TaRuNiAl (P4mm)
functional: PET-OMat-S (machine-learned potential)
polycrystalline shear modulus in the Voigt-Reuss-Hill approximation: 59.19 GPa
Young's modulus (Voigt–Reuss–Hill average): 161.0 GPa
elastic stiffness c11: 253.7 GPa
elastic stiffness c12: 137.3 GPa
elastic stiffness c13: 179.1 GPa
elastic stiffness c33: 233.5 GPa

ordered Hf0.5Ti0.5TaO4 (Cmm2)
functional: SevenNet-l3i5 (machine-learned potential)
polycrystalline shear modulus in the Voigt-Reuss-Hill approximation: 77.79 GPa
Young's modulus (Voigt–Reuss–Hill average): 205.8 GPa
highest zone-center phonon frequency of the computed cell: 652.3 cm⁻¹
Poisson's ratio (Voigt–Reuss–Hill average): 0.323
polycrystalline longitudinal sound velocity: 6.004 km/s
transverse wave speed cT in a polycrystalline solid: 3.071 km/s

SnSi3C4 (P-43m)
functional: MACE-MPA-0+D3(BJ) (machine-learned potential)
polycrystalline shear modulus in the Voigt-Reuss-Hill approximation: 114.9 GPa
Young's modulus (Voigt–Reuss–Hill average): 285.5 GPa
highest zone-center phonon frequency of the computed cell: 807.0 cm⁻¹
enthalpy of mixing ΔH_mix from the F-43m end members SiC and SnC: 83.30 meV per atom
Poisson's ratio (Voigt–Reuss–Hill average): 0.242
Vickers hardness (empirical model): 17.36 GPa

Sn2AsPCl2 (Pm)
functional: LDA
polycrystalline shear modulus in the Voigt-Reuss-Hill approximation: 15.05 GPa
Young's modulus (Voigt–Reuss–Hill average): 38.67 GPa
Poisson's ratio (Voigt–Reuss–Hill average): 0.285

chalcopyrite MgSiAs2
functional: r2SCAN+rVV10
polycrystalline shear modulus in the Voigt-Reuss-Hill approximation: 31.65 GPa
Young's modulus (Voigt–Reuss–Hill average): 82.04 GPa
elastic stiffness c11: 107.6 GPa
elastic stiffness c12: 47.05 GPa
elastic stiffness c13: 56.05 GPa
elastic stiffness c33: 76.28 GPa

InCu3O2 (P2)
functional: MACE-MPA-0 (machine-learned potential)
polycrystalline shear modulus in the Voigt-Reuss-Hill approximation: 7.73 GPa
Young's modulus (Voigt–Reuss–Hill average): 22.16 GPa

Li8PNH2 (I-4)
functional: PET-MAD-S 1.6 (machine-learned potential)
polycrystalline shear modulus in the Voigt-Reuss-Hill approximation: 17.67 GPa
Young's modulus (Voigt–Reuss–Hill average): 45.16 GPa
highest zone-center phonon frequency of the computed cell: 910.4 cm⁻¹
enthalpy of mixing ΔH_mix from the I41/a end members Li4NH and Li4PH: 37.28 meV per atom
Poisson's ratio (Voigt–Reuss–Hill average): 0.278

cubic double perovskite Ba2MgWO6
functional: PET-MAD-S 1.6 (machine-learned potential)
polycrystalline shear modulus in the Voigt-Reuss-Hill approximation: 83.18 GPa
Young's modulus (Voigt–Reuss–Hill average): 205.2 GPa
elastic stiffness c11: 214.8 GPa
elastic stiffness c12: 85.17 GPa
elastic stiffness c44: 98.26 GPa

In2SiGeO7 (Imma)
functional: SevenNet-0+D3(BJ) (machine-learned potential)
polycrystalline shear modulus in the Voigt-Reuss-Hill approximation: 81.72 GPa
Young's modulus (Voigt–Reuss–Hill average): 217.9 GPa
highest zone-center phonon frequency of the computed cell: 843.7 cm⁻¹
Poisson's ratio (Voigt–Reuss–Hill average): 0.334
polycrystalline longitudinal sound velocity: 7.092 km/s
transverse wave speed cT in a polycrystalline solid: 3.544 km/s

TiWCN (P3m1)
functional: MACE-MPA-0 (machine-learned potential)
polycrystalline shear modulus in the Voigt-Reuss-Hill approximation: 75.71 GPa
Young's modulus (Voigt–Reuss–Hill average): 209.2 GPa
elastic stiffness c11: 502.7 GPa
elastic stiffness c12: 199.6 GPa
elastic stiffness c13: 179.7 GPa
elastic stiffness c33: 524.9 GPa

ordered HgSe0.4Te0.6 (R3m)
functional: PET-OMAD-S (machine-learned potential)
polycrystalline shear modulus in the Voigt-Reuss-Hill approximation: 12.09 GPa
Young's modulus (Voigt–Reuss–Hill average): 33.18 GPa
elastic stiffness c11: 64.23 GPa
elastic stiffness c12: 34.22 GPa
elastic stiffness c13: 30.46 GPa
elastic stiffness c33: 71.46 GPa

CeNiAs (P63/mmc)
functional: PBEsol
polycrystalline shear modulus in the Voigt-Reuss-Hill approximation: 53.83 GPa
Young's modulus (Voigt–Reuss–Hill average): 139.8 GPa
elastic stiffness c11: 205.6 GPa
elastic stiffness c12: 112.7 GPa
elastic stiffness c13: 67.33 GPa
elastic stiffness c33: 158.2 GPa

ordered Al0.25Ga0.75As0.75Sb0.25 (Pmm2)
functional: PET-MAD-S 1.6 (machine-learned potential)
polycrystalline shear modulus in the Voigt-Reuss-Hill approximation: 38.11 GPa
Young's modulus (Voigt–Reuss–Hill average): 94.68 GPa
highest zone-center phonon frequency of the computed cell: 352.7 cm⁻¹
enthalpy of mixing ΔH_mix from the Pmm2 end members Al4As3Sb and Ga4As3Sb: -9.367 meV per atom
Poisson's ratio (Voigt–Reuss–Hill average): 0.242
Vickers hardness (empirical model): 5.755 GPa

ordered In0.5Ga0.5Sb (P3m1)
functional: SevenNet-l3i5 (machine-learned potential)
polycrystalline shear modulus in the Voigt-Reuss-Hill approximation: 14.42 GPa
Young's modulus (Voigt–Reuss–Hill average): 37.99 GPa
elastic stiffness c11: 57.52 GPa
elastic stiffness c12: 27.41 GPa
elastic stiffness c13: 21.31 GPa
elastic stiffness c33: 56.60 GPa

cubic BaZrO3 (Pm-3m)
functional: LDA
polycrystalline shear modulus in the Voigt-Reuss-Hill approximation: 105.6 GPa
Young's modulus (Voigt–Reuss–Hill average): 263.7 GPa
elastic stiffness c11: 347.4 GPa
elastic stiffness c12: 89.14 GPa
elastic stiffness c44: 92.24 GPa
Poisson's ratio (Voigt–Reuss–Hill average): 0.249
observed: shear modulus = 103 GPa, Young's modulus = 243 GPa, Poisson's ratio = 0.237 (polycrystal, 96% dense, 298 K)

CdSnP2 (R3m)
functional: MACE-MPA-0 (machine-learned potential)
polycrystalline shear modulus in the Voigt-Reuss-Hill approximation: 14.47 GPa
Young's modulus (Voigt–Reuss–Hill average): 39.79 GPa
elastic stiffness c11: 79.86 GPa
elastic stiffness c12: 51.47 GPa
elastic stiffness c13: 31.98 GPa
elastic stiffness c33: 87.72 GPa

Si8CGe7 (Amm2)
functional: MACE-MPA-0 (machine-learned potential)
polycrystalline shear modulus in the Voigt-Reuss-Hill approximation: 37.72 GPa
Young's modulus (Voigt–Reuss–Hill average): 96.22 GPa
Poisson's ratio (Voigt–Reuss–Hill average): 0.276
Vickers hardness (empirical model): 5.695 GPa

ordered Si0.375Ge0.625 (P-43m)
functional: LDA
polycrystalline shear modulus in the Voigt-Reuss-Hill approximation: 60.13 GPa
Young's modulus (Voigt–Reuss–Hill average): 145.2 GPa
mixing energy relative to Si and Ge in the Fd-3m structure: 16.33 meV per atom
Poisson's ratio (Voigt–Reuss–Hill average): 0.207
Vickers hardness (empirical model): 9.079 GPa
polycrystalline longitudinal sound velocity: 6.049 km/s

Ga2AlAsSb2 (Imm2)
functional: PET-OMat-S+D3(BJ) (machine-learned potential)
polycrystalline shear modulus in the Voigt-Reuss-Hill approximation: 31.99 GPa
Young's modulus (Voigt–Reuss–Hill average): 80.64 GPa
Poisson's ratio (Voigt–Reuss–Hill average): 0.260
Vickers hardness (empirical model): 4.831 GPa
polycrystalline longitudinal sound velocity: 4.439 km/s
transverse wave speed cT in a polycrystalline solid: 2.527 km/s

In6P3SbAs2 (P31m)
functional: PET-OMAD-S+D3(BJ) (machine-learned potential)
polycrystalline shear modulus in the Voigt-Reuss-Hill approximation: 24.45 GPa
Young's modulus (Voigt–Reuss–Hill average): 64.71 GPa
highest zone-center phonon frequency of the computed cell: 321.4 cm⁻¹
enthalpy of mixing ΔH_mix from the P3m1 end members In2PAs and In2PSb: -1.610 meV per atom
Poisson's ratio (Voigt–Reuss–Hill average): 0.323
Vickers hardness (empirical model): 3.692 GPa

ordered Ga0.25Al0.75As0.5Sb0.25P0.25 (Pm)
functional: SevenNet-0 (machine-learned potential)
polycrystalline shear modulus in the Voigt-Reuss-Hill approximation: 27.42 GPa
Young's modulus (Voigt–Reuss–Hill average): 72.07 GPa
highest zone-center phonon frequency of the computed cell: 361.6 cm⁻¹
enthalpy of mixing ΔH_mix from the Pm end members GaAl3As2Sb2 and GaAl3As2P2: 10.78 meV per atom
Poisson's ratio (Voigt–Reuss–Hill average): 0.314
Vickers hardness (empirical model): 4.141 GPa

CuSn4 (Ccce)
functional: PET-OMat-S (machine-learned potential)
polycrystalline shear modulus in the Voigt-Reuss-Hill approximation: 15.04 GPa
Young's modulus (Voigt–Reuss–Hill average): 40.59 GPa
Poisson's ratio (Voigt–Reuss–Hill average): 0.349
polycrystalline longitudinal sound velocity: 3.014 km/s
transverse wave speed cT in a polycrystalline solid: 1.451 km/s
θD from the mean sound velocity: 166.0 K

ordered AgIn0.5Ga0.5Te2 (I-4)
functional: SevenNet-l3i5 (machine-learned potential)
polycrystalline shear modulus in the Voigt-Reuss-Hill approximation: 12.26 GPa
Young's modulus (Voigt–Reuss–Hill average): 33.06 GPa
enthalpy of mixing ΔH_mix from the I-42d end members AgInTe2 and AgGaTe2: 1.228 meV per atom
Poisson's ratio (Voigt–Reuss–Hill average): 0.348
polycrystalline longitudinal sound velocity: 3.053 km/s
transverse wave speed cT in a polycrystalline solid: 1.472 km/s

PtPdCu2 (C2/m)
functional: EAM (force field)
polycrystalline shear modulus in the Voigt-Reuss-Hill approximation: 47.89 GPa
Young's modulus (Voigt–Reuss–Hill average): 131.4 GPa
Poisson's ratio (Voigt–Reuss–Hill average): 0.371
polycrystalline longitudinal sound velocity: 4.144 km/s
transverse wave speed cT in a polycrystalline solid: 1.874 km/s
θD from the mean sound velocity: 267.2 K